{"formula": "rock-salt CsF", "sg": "Fm-3m", "xc": "B3LYP", "average volume per atom [Å3/atom]": 29, "experiment": "volume 27.11 Å³/atom (diffraction)"}
{"formula": "Sr4FeSe5", "sg": "C2/m", "xc": "r²SCAN", "average volume per atom [Å3/atom]": 29}